Calculated properties

| formula | space group | case | functional | remark | result | measured |
|---|---|---|---|---|---|---|
| RbCoF₃ (rubidium cobalt trifluoride) | #221 | - | rev-vdW-DF2 | - | spin contribution to the Co magnetic moment 2.49 μB | RbCoF3 (phase not stated): ordered moment 3 μB (for Co, 4.2 K) |
| Cu3Mg(OH)6Cl2 | P-3m1 | - | revPBE+D3 | - | spin contribution to the Cu magnetic moment 0.62 μB | - |
| zinc-blende InSb | F-43m | - | SCAN | - | G_iso 22.3 GPa; E (polycrystalline average) 57.0 GPa; aggregate Poisson's ratio 0.281; c11 62.7 GPa; c12 33.7 GPa; c13 33.7 GPa | shear modulus 22.1 GPa (isotropic average of measured elastic constants), Young's modulus 61.9 GPa (zincblende, isotropic polycrystal average), Poisson's ratio 0.298 (isotropic average of measured elastic constants), C11 66.69 GPa (single crystal, 300 K), C12 36.7 GPa (zincblende, 298 K) |
| kotoite (trimagnesium diborate) | - | - | PBE0 | of the electrons alone, at long wavelengths | index of refraction (n) 1.64; birefringence Δn 0.0201 | refractive index 1.673 (at 589 nm, greatest principal value, optical mineralogy) |
| olivine-type beryllium aluminium oxide | - | - | PET-OMat (a learned potential that was trained on PBE), at its own relaxed structure and not DFT's | - | E_form -2.96 eV/atom | formation enthalpy -2280 kJ/mol (298 K) |
| C15 LaRu₂ | - | - | revPBE+D3 | - | a 7.595 Å | a = 7.702 Å (cubic Laves phase, MgCu2 type) |
| WAl₄ | #8 | - | HSE06, corrected for spin-orbit coupling | - | E_form -0.18 eV/atom | - |
| WOF₄ (tungsten(VI) oxytetrafluoride) | #2 | - | vdW-DF2 | - | calculated min. direct gap 4.16 eV | - |
| NaCl-type strontium monoxide | - | structure relaxed at the r²SCAN level | HSE | on the structure from r²SCAN | ε_inf 3.36 | electronic permittivity 3.45 (rock-salt) |
| rock-salt manganous oxide | #225 | geometry optimized at the r²SCAN+U level | G0W0@r²SCAN+U with spin-orbit coupling | - | calculated band-gap energy 3.10 eV | band gap 3.6 eV (298 K) |
| monoclinic potassium ytterbium double tungstate | - | - | r²SCAN0 | in its own antiferromagnetic order | magnetic moment per atom 0.00 μB/atom | - |
| CdCl2-type nickelous iodide | - | geometry from r2SCAN+U with rVV10 dispersion | r²SCAN+U+rVV10 with independent particles and HSE06's gap, at 589 nm | - | index of refraction (n) 2.59; birefringence Δn 0.118 | - |
| hcp rhenium | - | - | r²SCAN, Reuss's bound at 300 K | - | bulk elastic modulus 380 GPa | bulk modulus 372 GPa (hcp) |
| K₃Cu₃Th₂S₇ | #63 | - | r²SCAN, corrected for spin-orbit coupling | - | E_form -1.53 eV/atom | - |
| filled skutterudite CeFe₄P₁₂ | - | - | AM05 | - | bulk elastic modulus 184 GPa | bulk modulus 162 GPa (filled skutterudite, high-pressure X-ray diffraction) |
| orthopyroxene manganese metagermanate | - | - | HSEsol | - | calculated band-gap energy 2.64 eV | - |
| KOs₂O₆ | #227 | - | revPBE | - | spin contribution to the Os magnetic moment 0.00 μB | - |
| hematite (diiron trioxide) | - | - | BEEF-vdW | in its own antiferromagnetic order | magnetic moment per atom 0.00 μB/atom | saturation moment per atom 0.002 μB (α (hematite), in a saturating field, along perpendicular to [111], weak ferromagnetic moment of canted antiferromagnet) |
| α-trilithium borate | - | - | r²SCAN0 | - | ε_inf 2.43 | - |
| B6P | R-3m | on the r2SCAN structure | CAM-B3LYP | - | calculated min. direct gap 6.56 eV | - |
| karrooite (magnesium dititanate) | #63 | - | HSE | - | calculated band-gap energy 4.55 eV | band gap 3.6 eV (298 K) |
| CuH (cuprous hydride) | #186 | - | HSE | - | V/N 8.1 Å^3/atom | volume 8.36 Å³/atom (diffraction) |
| LaAuSb₂ | #129 | - | GGA-PBEsol | - | a 4.428 Å; lattice constant c 10.319 Å | a = 4.436, c = 10.432 Å (diffraction) |
| RbBO₂ (rubidium metaborate) | #167 | - | r²SCAN | - | a 13.201 Å; lattice constant c 7.752 Å | a = 13.157, c = 7.743 Å (293 K, diffraction) |